Simulation summary

Sr6SnSiO2 in P4/mmm by hybrid DFT (HSE06) => theoretical bandgap energy 0.23 eV
Pb4Sn2S3Te3 in P3m1 by DFT (r2SCAN) => hole effective mass (harmonic mean over directions) 0.153 m_0
Li2SiSeO6 in R3 by PET-OMat-S (machine-learned potential) => softest optical mode frequency at q = 0 (negative if unstable) 249.4 cm-1
RuW3Ni2Co2Al8 in Fmmm by r2SCAN+rVV10 => volume 13.0 Å^3/atom
LaAu2ZnSn in P4/nmm by DFT-PBEsol (remark: doubtful) => near-Fermi-level density of states (DOS, window half-width ≈ 0.2 eV) 0.299 states/eV per atom
Cu2C3S3 in P-1, at 9 GPa by SOGGA => near-Fermi-level density of states (DOS, window half-width ≈ 0.4 eV) 0.273 states/eV per atom
Pt5S5O3 in Cm by HSEsol => theoretical bandgap energy 1.01 eV
NbW3S5Te3 in P3m1, (0001) biaxial strain, ε = +3% by LDA+SOC => near-Fermi-level density of states (DOS, window half-width ≈ 0.4 eV) 0.283 states/eV per atom
Zn3P2O8 in P-1 by DFT-PBEsol => Debye temperature Θ_D from the average sound velocity 433.0 K
TaPCl in Cm, (001) biaxial strain, ε = -2% by r2SCAN+D3(BJ) => volume 18.6 Å^3/atom
Pt5CdSi in P4/mmm by DFT (r2SCAN) => bulk elastic modulus 213 GPa
Pt3AgIn2 in P4/mmm by WC => refractive index at 193 nm 1.692, imaginary refractive index (193 nm) 2.220
TiSn2NbSe8 in P3m1 by HSE06+D3(BJ) => volume 22.5 Å^3/atom
ZrTiN2 in P2/m by DFT (r2SCAN) => near-Fermi-level density of states (DOS, window half-width ≈ 0.4 eV) 0.431 states/eV per atom, E − E(C2 ordering) 18.71 meV per atom
Ru2Pt3Ag3 in Pmm2 by DFT-PBEsol => formation enthalpy 0.32 eV/atom
TiNb5Al2 in P-4m2 by vdW-DF2 => near-Fermi-level density of states (DOS, window half-width ≈ 0.2 eV) 1.657 states/eV per atom
CF4 in Cmc21, external pressure of 3 GPa by mTASK => theoretical bandgap energy 14.25 eV
Ti3RuCoCu in I4/mmm, I4/mmm atomic arrangement with 100% mixed pairs by rev-vdW-DF2 (remark: doubtful: it includes the strain energy of another functional's geometry) => E − E(P4mm ordering) 10.39 meV per atom
Ba4SbTe2I in Fmmm by hybrid DFT (HSE06) => theoretical bandgap energy 1.21 eV
NaBeSb in P4/nmm by TASK => CBM effective mass 0.30 m_0
BiSc3O6 in R-3, on the lattice of YSc3O6 by hybrid DFT (HSE06) => strong-absorption onset (α = 10 μm⁻¹) 5.033 eV, R at 589 nm 12.42 %, refractive index at 589 nm 2.088, imaginary refractive index (589 nm) 0.000, refractive index at 193 nm 2.565, imaginary refractive index (193 nm) 0.542
Ag2AlInO4 in P2/m by DFT-PBEsol => transverse sound velocity v_t of the polycrystalline aggregate 2.569 km s⁻¹, Debye temperature Θ_D from the average sound velocity 368.8 K
beta-Y2Si2O7 in C2/m, at 3 GPa by DFT (r2SCAN) => volume 12.8 Å^3/atom [experiment: Y2Si2O7 (C2/m) at ambient pressure: volume 12.92 Å³/atom (280 K, diffraction)]
La8Sc2Sb2SeS3 in C2/m by PET-OMat-S (machine-learned potential) (remark: without LO-TO splitting) => highest-frequency Γ mode without LO–TO splitting 258 cm-1
alpha-La2WO6, (001) biaxial strain, ε = -2.25% by MACE-MPA-0 (machine-learned potential) => total energy per atom referenced to zero strain 10.03 meV per atom, average in-plane stress (tensile positive) -4.669 GPa
ordered Ge1.5Si1.5C2 in R3m, external pressure of 1 GPa by GFN1-xTB (tight binding) (remark: doubtful: it relaxed to a cell whose proportions differ from the given one's by over 8%) => theoretical bandgap energy 0.00 eV
InMnGaF6 in P312 by DFT-PBEsol => a-axis length 5.436 angstrom, cell length c 5.712 angstrom, crystallographic density D_x 4.015 g/cm^3
Al5N3As2 in C2 by hybrid DFT (HSE06) (remark: doubtful: it includes the strain energy of another functional's geometry) => formation enthalpy -0.87 eV/atom
Y6Si2PTe3 in C2/m by DFT (r2SCAN) => near-Fermi-level density of states (DOS, window half-width ≈ 0.4 eV) 0.227 states/eV per atom
NaCu2VSe4 in P-42m by hybrid DFT (HSE06) => volume 28.5 Å^3/atom
C8H18N2Te4 in C2/m by mBEEF => CBM effective mass 1.32 m_0
SrCu2O2 in I41/amd, (100) biaxial strain, ε = +2% by DFT (LDA) (remark: doubtful: the result may owe much to the strain of another method's geometry) => CBM effective mass 1.33 m_0